DFT results

formula & space group & case & theory & remark & result & experiment \\
\hline
HfSnGe2O8 & I-4 & neutral O vacancy (2-fold site), 24-atom cell & DFT (PBE) & - & theoretical widest gap in the density of states around E$_{F}$ 1.596 eV; theoretical energy of the lowest unoccupied state relative to the highest occupied state 1.596 eV & - \\
tetragonal zirconium oxide & - & Nb$_\text{Zr}$, substituted fraction x = 1/8 & SCAN & - & theoretical widest gap in the density of states around E$_{F}$ 3.223 eV; theoretical energy of the lowest unoccupied state relative to the highest occupied state 0.330 eV & undoped ZrO2 (tetragonal, P42/nmc): band gap 5.8 eV \\
K$_{2}$NaCl$_{3}$ & P$\bar{3}$m1 & - & HSE06 hybrid DFT & - & theoretical widest gap in the density of states around E$_{F}$ 6.556 eV; theoretical energy of the lowest unoccupied state relative to the highest occupied state 6.556 eV & - \\
TiSi$_{2}$O$_{6}$ & C222 & V$_\text{Si}$[0], 36-atom simulation cell & HSE06 hybrid DFT & - & theoretical widest gap in the density of states around E$_{F}$ 4.381 eV; theoretical energy of the lowest unoccupied state relative to the highest occupied state 4.381 eV & - \\
B-niobia & C2/c & N$_\text{O}$ (next to 1 Nb), substituted fraction x = 1/20 & DFT (PBEsol) & - & theoretical widest gap in the density of states around E$_{F}$ 1.424 eV; theoretical energy of the lowest unoccupied state relative to the highest occupied state 0.410 eV & undoped Nb2O5 (orthorhombic, Pbam): band gap 3.5 eV \\
ZnSnO$_{3}$ (zinc metastannate) & C2/m & - & DFT (PBEsol) & - & theoretical widest gap in the density of states around E$_{F}$ 1.519 eV; theoretical energy of the lowest unoccupied state relative to the highest occupied state 1.519 eV & ZnSnO3 (R-3): optical gap 3.7 eV (at an unstated temperature, by optical absorption) \\
ZrPtS4 & P3m1 & Cl substituting for S (site 2 of 4), 6.25% Cl & PBE0 & - & theoretical widest gap in the density of states around E$_{F}$ 0.831 eV; theoretical energy of the lowest unoccupied state relative to the highest occupied state 0.000 eV & - \\
PbSiC$_{2}$ & R3m & -1% biaxial strain in the (0001) plane, indexed on the ordered cell & HSE06@PBE & - & theoretical widest gap in the density of states around E$_{F}$ 1.172 eV; theoretical energy of the lowest unoccupied state relative to the highest occupied state 1.172 eV & - \\
LiC & Immm & - & HSE06@PBE & - & theoretical widest gap in the density of states around E$_{F}$ 4.536 eV; theoretical energy of the lowest unoccupied state relative to the highest occupied state 4.536 eV & - \\
GeSi9 & I-4 & - & DFT (PBEsol) & - & theoretical widest gap in the density of states around E$_{F}$ 0.465 eV; theoretical energy of the lowest unoccupied state relative to the highest occupied state 0.465 eV & - \\
ordered Na$_{0.5}$Li$_{0.5}$NbO$_{3}$ & R3 & Na$_\text{Li}$[0], 40-atom simulation cell & HSE06@PBE & - & theoretical widest gap in the density of states around E$_{F}$ 5.964 eV; theoretical energy of the lowest unoccupied state relative to the highest occupied state 5.964 eV & - \\
ordered Sn$_{0.5}$Si$_{0.5}$C & R3m & Pb$_\text{Si}$, substituted fraction x = 1/7 & r2SCAN meta-GGA & - & theoretical widest gap in the density of states around E$_{F}$ 1.442 eV; theoretical energy of the lowest unoccupied state relative to the highest occupied state 1.442 eV & - \\
SnSi$_{5}$C$_{6}$ & P3m1 & V$_\text{Si}$[0] (site 5 of 5), 36-atom simulation cell & PBE0 & doubtful: the moment doesn't fit the electron count, so bands are partly filled on this k-mesh & theoretical widest gap in the density of states around E$_{F}$ 0.674 eV; theoretical energy of the lowest unoccupied state relative to the highest occupied state 0.000 eV; net magnetic moment of the simulation cell (spin only) 1.111 μ_B; highest spin magnetic moment among all atomic sites 0.380 μ_B & - \\
ordered RuGe$_{0.25}$Si$_{0.75}$ & R3 & - & WC & - & theoretical widest gap in the density of states around E$_{F}$ 0.208 eV; theoretical energy of the lowest unoccupied state relative to the highest occupied state 0.208 eV & - \\
pyrite-type RuS2 & Pa-3 & neutral S vacancy, 24-atom cell & HSE06@PBE & - & theoretical widest gap in the density of states around E$_{F}$ 1.086 eV; theoretical energy of the lowest unoccupied state relative to the highest occupied state 1.086 eV & undoped RuS2 (Pa-3): band gap 1.4 eV \\
chalcopyrite AgAlS2 & I-42d & - & DFT (PBEsol) & - & theoretical widest gap in the density of states around E$_{F}$ 1.809 eV; theoretical energy of the lowest unoccupied state relative to the highest occupied state 1.809 eV & band gap 3.13 eV (chalcopyrite) \\